First-principles data

crystal; space group; case; functional; remark; result; experiment
WMo₂S₆; Cmcm, No. 63; temperature: 300; Boltzmann equation in r2SCAN+rVV10; relaxed again to a volume 8% larger than its try's; "mean lattice thermal conductivity at 300 K by the Boltzmann equation in r2SCAN 46.96 W/(m K); lattice thermal conductivity in r2SCAN with dispersion forces at 300 K in the worst direction 3.35 W/(m K); ratio of the best direction's lattice thermal conductivity to the worst's at 300 K by the Boltzmann equation in r2SCAN 20.85; mean width of the phonons, as a share of their frequency, in r2SCAN with dispersion forces at 300 K 0.2 %; share of the lattice thermal conductivity that is tunnelling between modes at 300 K by the Boltzmann equation in r2SCAN 0.22 %"; -
zircon (ZrSiO₄); -; temperature: 300; Boltzmann equation in r2SCAN; -; "mean lattice thermal conductivity at 300 K by the Boltzmann equation in r2SCAN 21.54 W/(m K); lattice thermal conductivity in r2SCAN at 300 K in the worst direction 20.2 W/(m K); ratio of the best direction's lattice thermal conductivity to the worst's at 300 K by the Boltzmann equation in r2SCAN 1.20; mean width of the phonons, as a share of their frequency, at 300 K by the Boltzmann equation in r2SCAN 0.90 %; share of the lattice thermal conductivity that is tunnelling between modes at 300 K by the Boltzmann equation in r2SCAN 2.00 %"; thermal conductivity 5.02 W/(m K) (zircon, ceramic, 298 K)
1T-SnSe₂; P-3m1, No. 164; temperature: 300; Boltzmann equation in r2SCAN+rVV10; -; "mean lattice thermal conductivity at 300 K by the Boltzmann equation in r2SCAN 6.99 W/(m K); lattice thermal conductivity in its worst direction at 300 K by the Boltzmann equation in r2SCAN 1.53 W/(m K); ratio of the lattice thermal conductivity in r2SCAN with dispersion forces at 300 K in the best direction to that in the worst 6.3; mean width of the phonons, as a share of their frequency, in r2SCAN with dispersion forces at 300 K 1.5 %; share of the lattice thermal conductivity that is tunnelling between modes at 300 K by the Boltzmann equation in r2SCAN 1.07 %"; thermal conductivity 6.9 W/(m K) (single crystal, in the basal plane, 300 K, laser flash)
SrBe₄ZrO₇; P6₃mc, No. 186; temperature: 300; Boltzmann equation in r2SCAN; -; "mean lattice thermal conductivity at 300 K by the Boltzmann equation in r2SCAN 7.06 W/(m K); lattice thermal conductivity in its worst direction at 300 K by the Boltzmann equation in r2SCAN 6.96 W/(m K); ratio of the best direction's lattice thermal conductivity to the worst's at 300 K by the Boltzmann equation in r2SCAN 1.05; mean width of the phonons, as a share of their frequency, at 300 K by the Boltzmann equation in r2SCAN 1.19 %; share of the lattice thermal conductivity that is tunnelling between modes at 300 K by the Boltzmann equation in r2SCAN 8.06 %"; -
In₇As₅S₃; R3m, No. 160; temperature: 300, grain: 50; Boltzmann equation in r2SCAN+rVV10; -; "mean lattice thermal conductivity at 300 K by the Boltzmann equation in r2SCAN 7.95 W/(m K); lattice thermal conductivity in its worst direction at 300 K by the Boltzmann equation in r2SCAN 7.71 W/(m K); ratio of the best direction's lattice thermal conductivity to the worst's at 300 K by the Boltzmann equation in r2SCAN 1.09; mean width of the phonons, as a share of their frequency, at 300 K by the Boltzmann equation in r2SCAN 1.28 %; share of the lattice thermal conductivity that is tunnelling between modes at 300 K by the Boltzmann equation in r2SCAN 1.68 %; mean lattice thermal conductivity in r2SCAN with dispersion forces at 300 K in grains of 50 nm 2.5 W/(m K)"; -
CsIn₅Te₈; P2, No. 3; temperature: 300; Boltzmann equation in r2SCAN+rVV10; -; "mean lattice thermal conductivity at 300 K by the Boltzmann equation in r2SCAN 0.87 W/(m K); lattice thermal conductivity in its worst direction at 300 K by the Boltzmann equation in r2SCAN 0.34 W/(m K); ratio of the best direction's lattice thermal conductivity to the worst's at 300 K by the Boltzmann equation in r2SCAN 3.42; mean width of the phonons, as a share of their frequency, at 300 K by the Boltzmann equation in r2SCAN 2.15 %; share of the lattice thermal conductivity that is tunnelling between modes at 300 K by the Boltzmann equation in r2SCAN 12.20 %"; -
ZnBeSe₂; R3m, No. 160; temperature: 300; Boltzmann equation in r2SCAN+rVV10; -; "mean lattice thermal conductivity at 300 K by the Boltzmann equation in r2SCAN 23.46 W/(m K); lattice thermal conductivity in r2SCAN with dispersion forces at 300 K in the worst direction 19.9 W/(m K); ratio of the best direction's lattice thermal conductivity to the worst's at 300 K by the Boltzmann equation in r2SCAN 1.27; mean width of the phonons, as a share of their frequency, at 300 K by the Boltzmann equation in r2SCAN 0.60 %; share of the lattice thermal conductivity that is tunnelling between modes at 300 K by the Boltzmann equation in r2SCAN 0.00 %"; -
Sr₂PrY₂As₄Br; P6₃/mmc, No. 194; temperature: 300; Boltzmann equation in r2SCAN+rVV10; -; "mean lattice thermal conductivity at 300 K by the Boltzmann equation in r2SCAN 4.02 W/(m K); lattice thermal conductivity in r2SCAN with dispersion forces at 300 K in the worst direction 1.76 W/(m K); ratio of the lattice thermal conductivity in r2SCAN with dispersion forces at 300 K in the best direction to that in the worst 2.9; mean width of the phonons, as a share of their frequency, in r2SCAN with dispersion forces at 300 K 0.8 %; share of the lattice thermal conductivity that is tunnelling between modes at 300 K by the Boltzmann equation in r2SCAN 4.79 %"; -
HgCd3Te4; P-43m; temperature: 300; Boltzmann equation in r2SCAN+rVV10; -; "mean lattice thermal conductivity at 300 K by the Boltzmann equation in r2SCAN 1.22 W/(m K); lattice thermal conductivity in its worst direction at 300 K by the Boltzmann equation in r2SCAN 1.22 W/(m K); ratio of the best direction's lattice thermal conductivity to the worst's at 300 K by the Boltzmann equation in r2SCAN 1.00; mean width of the phonons, as a share of their frequency, in r2SCAN with dispersion forces at 300 K 4.1 %; share of the lattice thermal conductivity that is tunnelling between modes at 300 K by the Boltzmann equation in r2SCAN 7.98 %"; -
Cu₃Hg₂Ga₃Si₄Te₁₆; P-4, No. 81; temperature: 300; Boltzmann equation in r2SCAN; -; "mean lattice thermal conductivity at 300 K by the Boltzmann equation in r2SCAN 1.58 W/(m K); lattice thermal conductivity in its worst direction at 300 K by the Boltzmann equation in r2SCAN 1.42 W/(m K); ratio of the best direction's lattice thermal conductivity to the worst's at 300 K by the Boltzmann equation in r2SCAN 1.33; mean width of the phonons, as a share of their frequency, at 300 K by the Boltzmann equation in r2SCAN 1.98 %; share of the lattice thermal conductivity that is tunnelling between modes at 300 K by the Boltzmann equation in r2SCAN 6.59 %"; -
BeSiS₃; C222₁, No. 20; temperature: 300; Boltzmann equation in r2SCAN; -; "mean lattice thermal conductivity at 300 K by the Boltzmann equation in r2SCAN 23.43 W/(m K); lattice thermal conductivity in r2SCAN at 300 K in the worst direction 16.4 W/(m K); ratio of the best direction's lattice thermal conductivity to the worst's at 300 K by the Boltzmann equation in r2SCAN 1.67; mean width of the phonons, as a share of their frequency, at 300 K by the Boltzmann equation in r2SCAN 0.49 %; share of the lattice thermal conductivity that is tunnelling between modes at 300 K by the Boltzmann equation in r2SCAN 0.51 %"; -
YIn2Ga3O9; P63cm; temperature: 300; Boltzmann equation in r2SCAN; -; "mean lattice thermal conductivity at 300 K by the Boltzmann equation in r2SCAN 13.29 W/(m K); lattice thermal conductivity in r2SCAN at 300 K in the worst direction 12.6 W/(m K); ratio of the best direction's lattice thermal conductivity to the worst's at 300 K by the Boltzmann equation in r2SCAN 1.17; mean width of the phonons, as a share of their frequency, at 300 K by the Boltzmann equation in r2SCAN 1.80 %; share of the lattice thermal conductivity that is tunnelling between modes at 300 K by the Boltzmann equation in r2SCAN 5.36 %"; -